First-principles data

Compound  Symmetry  Case  Theory  Remark  Result  observed
gold monosulfide (AuS)  C2/m  biaxially strained by -0.75% in the (100) plane  HSE06+D3  -  theoretical band gap 1.33 eV  -
B2 iron monosilicide  -  -  WC  without LO-TO splitting  highest zone-center phonon frequency 322 cm⁻¹  FeSi (cubic B20, P213): highest zone-centre phonon 436 cm⁻¹ (Raman scattering)
Cd₂SeTe  I4̄2d  at a pressure of 2 GPa  GGA-PBEsol  -  volume 29.8 Å³ per atom  -
rock salt caesium fluoride  Fm3̄m  uniaxially strained by +1.6% along [001]  GW (G0W0@PBE)  -  theoretical band gap 8.17 eV  unstrained CsF (NaCl structure, Fm-3m): band gap 9.8 eV
InAl₄P₂Sb₃  R3m  at a pressure of 4 GPa  HISS+SOC  -  theoretical band gap 1.20 eV  -
Fe3CoPd2  P4/mmm  on the lattice of Fe3CoNi2  GGA-PBEsol  -  lowest optical phonon at the zone centre (negative if imaginary) 108.7 cm⁻¹  -
YbCd₂Sb₂ (ytterbium cadmium antimonide)  P3̄m1  -  GGA-PBEsol  -  volume 27.3 Å³ per atom  -
MnRh₂Al₃ intermetallic  P4/mmm  biaxially strained by -0.75% in the (001) plane  r²SCAN  -  theoretical band gap 0.00 eV  -
Au₂HgSiS₂Se₂  C2  -  r²SCAN  without LO-TO splitting  highest zone-center phonon frequency 485 cm⁻¹  -
TiAuZn₂ intermetallic  F4̄3m  -  vdW-DF  -  lowest optical phonon at the zone centre (negative if imaginary) 134.4 cm⁻¹  -
Sn₂CGe  R3m  -  GGA-PBEsol  -  lowest optical phonon at the zone centre (negative if imaginary) 35.87 cm⁻¹  -
La2ScZn  P4mm  -  GGA-PBEsol  -  elastic Debye temperature 230.5 K  -
Al3NPAs  Imm2  -  GGA-PBEsol  -  bulk modulus 102 GPa  -
BeCdSe₂ (beryllium cadmium selenide)  Pmc2₁  -  r²SCAN  -  volume 22.4 Å³ per atom  -
Pt₃Pd₃Ge₂Si  P6̄  -  HSE  -  theoretical band gap 0.00 eV  -
Sr₄Bi₂O (strontium bismuth oxide)  I4mm  -  optB88-vdW  -  volume 32.4 Å³ per atom  -
B2AsSb  P-4m2  -1.5% uniaxial strain along [001]  HSE  -  theoretical smallest direct gap 1.374 eV  -
Hf₃VCN₂  I4mm  -  HSEsol  -  theoretical band gap 0.00 eV  -
MgHg₂Te₃ (magnesium mercury telluride)  Imm2  -  PET-OMat-S (machine-learned potential)  -  shear modulus (Hill average) 13.07 GPa; Young's modulus (Hill average) 34.56 GPa; Poisson's ratio (Hill average) 0.322; longitudinal speed of sound in a polycrystal 2.833 km/s; transverse speed of sound in a polycrystal 1.451 km/s; elastic Debye temperature 146.5 K  -
ilmenite NiTiO3  R-3  -0.5% uniaxial strain along [0001]  HSE  not the ground state  mean transverse strain 0.113 %  -
NaLiBe₂Bi₂ intermetallic  P3̄m1  -  HSE  -  theoretical smallest direct gap 1.060 eV  -
La₂RhNi₂ intermetallic  Immm  -  PET-OMat-S (machine-learned potential)  -  volume 19.8 Å³ per atom  -
MgSnTe2  R-3m  at 0.5 GPa  r²SCAN  -  lowest optical phonon at the zone centre (negative if imaginary) 44.96 cm⁻¹  -
Mg3La  Fm-3m  -  GGA-PBEsol  -  density of states within about 0.2 eV of the Fermi level 0.521 states/eV per atom; mean Fermi velocity 5.364 10⁵ m/s; Drude plasma energy (mean over directions) 4.068 eV; resistivity times mean free path, ρλ (mean over directions) 16.51 10⁻¹⁶ Ω m²  -
CdCu₂SnTe₃Se  Cm  -  SevenNet-0 (machine-learned potential)  -  volume 29.7 Å³ per atom  -
Zn2CdC3N6  C2/m  -  MS-B86bl  doubtful  hole mass (harmonic mean over directions) 0.811 m_e  -
YVOSe2  C2/m  -  AM05+U  -  theoretical band gap 0.00 eV  -
PdAuAgIn₂ intermetallic  P3m1  -  HSE  -  density of states within about 0.2 eV of the Fermi level 0.334 states/eV per atom  -
Cu₂CdSnS₂Se₂  Fmm2  -  HSE  -  theoretical smallest direct gap 0.858 eV  -
BaBi₂S₂O₄  C2  -  GGA-PBEsol  -  transverse speed of sound in a polycrystal 1.951 km/s; elastic Debye temperature 239.2 K  -
KHfF₅ (potassium hafnium fluoride)  Immm  -  DFT-LDA  without LO-TO splitting  highest zone-center phonon frequency 640 cm⁻¹  -
Ni2Cu2Al  I4/mmm  -1% biaxial strain in the (001) plane  r²SCAN  -  density of states within about 0.2 eV of the Fermi level 0.402 states/eV per atom; energy relative to the unstrained cell 0.683 meV/atom; mean in-plane stress, positive in tension -0.747 GPa  -